Calculated properties

vdW-DF-cx predicts that hexagonal NiCu₅ (P6̄m2) has a DOS within ~0.2 eV of EF of 0.465 states/eV per atom.
r²SCAN gives tetragonal Al₄NPAs₂ (P4̄2m) (under biaxial strain of +1% in the (001) plane) a cell volume per atom of 18.6 Å3/atom.
HSE gives monoclinic Ge₇C (Pm) a DOS within ~0.2 eV of EF of 0.043 states/eV per atom, a G_VRH of 62.91 GPa, an aggregate Young's modulus Y (VRH) of 151.2 GPa, a Poisson's ratio (Hill) of 0.202, an empirical-model Hv of 9.499 GPa and a polycrystalline longitudinal sound velocity of 5.558 km s⁻¹.
MGGAC gives triclinic ScSbS₂ (P1) a computed Eg^dir of 1.723 eV.
r²SCAN predicts that orthorhombic Ba₂Ag₂Al (Immm) has a DOS within ~0.2 eV of EF of 0.674 states/eV per atom.
TPSS predicts that cubic CaMgSi (calcium magnesium silicide) (F4̄3m) (remark: doubtful) has a harmonic mean of the directional hole effective masses of 1.101 m_0.
HSE predicts that tetragonal YCo₂Ge₂ (I4/mmm) (under biaxial strain of +1.5% in the (001) plane) has a cell volume per atom of 15.7 Å3/atom.
vdW-DF predicts that Ruddlesden-Popper Ba₂ZrO₄ (+1% [100] uniaxial strain) has a cell volume per atom of 18.0 Å3/atom. Measurements on unstrained Ba2ZrO4 (I4/mmm) find a volume of 17.16 Å³/atom (diffraction).
rVV10 predicts that monoclinic Cu₂HgSnSe₃Te (Cm) (remark: doubtful: it includes the strain energy of another functional's geometry) has a formation energy from the elements of -0.18 eV/atom.
GGA-PBEsol predicts that tetragonal Nb₃V₃C₅N (P4/mmm) has a cell volume per atom of 10.0 Å3/atom.
HSE gives tetragonal ZrSiO₄ (zirconium silicate) (I4̄m2) a mass density of 2.187 g/cm^3, an average distance from each atom to its closest neighbor of 1.674 Å, a lattice constant a of 8.226 Å and a mean distance d_avg of the 4 nearest atoms from the Zr site of 1.942 Å. As measured, ZrSiO4 (zircon, I41/amd) has a density of 4.65 g/cm³ (high-type zircon).
BLYP gives trigonal MoWSi₂C₄ (P3m1) a formation energy from the elements of 0.07 eV/atom.
optB88-vdW gives monoclinic Hg₆S₅Se (C2/m) a DOS within ~0.4 eV of EF of 0.430 states/eV per atom.
r²SCAN predicts that Ca6HfSe2S6 (Fm-3m) has a cell volume per atom of 25.0 Å3/atom.
HISS gives Pt4Au (I4/m) (remark: doubtful: it relaxed to a cell whose proportions differ from the given one's by over 8%) a cell volume per atom of 15.5 Å3/atom.
r²SCAN gives rhombohedral K₂InBiCl₆ (R3) a CBM effective mass of 0.97 m_0.
r²SCAN predicts that tetragonal NbRu₂Cu (P4/mmm) has a mass density of 10.64 g/cm^3, an average distance from each atom to its closest neighbor of 2.673 Å, a lattice constant a of 3.931 Å, a lattice constant c of 3.623 Å and a mean distance d_avg of the 12 nearest atoms from the Ru site of 2.708 Å.
r²SCAN predicts that monoclinic Ca₄Pd₄ZnHg (C2/m) (remark: without LO-TO splitting) has a highest phonon wavenumber at q = 0 (without LO–TO splitting) of 216 cm⁻¹.
BEEF-vdW predicts that cubic TiCr₃N₄ (Pm3̄m) (remark: not the ground state) has a Poisson's ratio (Hill) of 0.216, a polycrystalline longitudinal sound velocity of 8.767 km s⁻¹, a polycrystalline shear wave velocity of 5.275 km s⁻¹ and a Debye temperature from elastic constants of 828.4 K.
LDA gives orthorhombic AsF₃ (arsenic trifluoride) (Pna2₁) (under an applied pressure of 4.5 GPa) a computed band gap Eg of 4.86 eV.
r²SCAN gives orthorhombic TiZrGe (Pmm2) an intrinsic resistivity at 300 K of 54.2 micro-ohm cm.
r²SCAN predicts that triclinic AgCuCdSnSeS₃ (P1) has a lattice constant a of 5.639 Å, a b of 5.653 Å, a lattice constant c of 7.112 Å, a mass density of 5.085 g/cm^3, an average distance from each atom to its closest neighbor of 2.401 Å and a d_min(Sn–first shell) of 2.443 Å.
GGA-PBEsol predicts that tetragonal BaMn₂Sb₂ (I4/mmm) (ε = +3% along [100], all other strain components zero) (remark: not the ground state) has a DOS within ~0.2 eV of EF of 0.876 states/eV per atom, a degree of spin polarisation around EF of -41.62 %, a highest spin magnetic moment among all atomic sites of 3.526 μB, an elastic strain energy of 5.671 meV atom⁻¹ and a uniaxial stress (tension positive) of 2.446 GPa. When unstrained BaMn2Sb2 (tetragonal ThCr2Si2-type, I4/mmm) is measured, the ordered moment is 3.83 μB (single crystal, for Mn, 6 K, single-crystal neutron diffraction).
DD-r2SCANH predicts that cubic MgO₂ (magnesium peroxide) (Pa3̄) has a computed Eg^dir of 8.536 eV. Measurements on MgO2 (Pa-3) find an optical gap of 4.41 eV (nanostructure, UV-Vis absorption).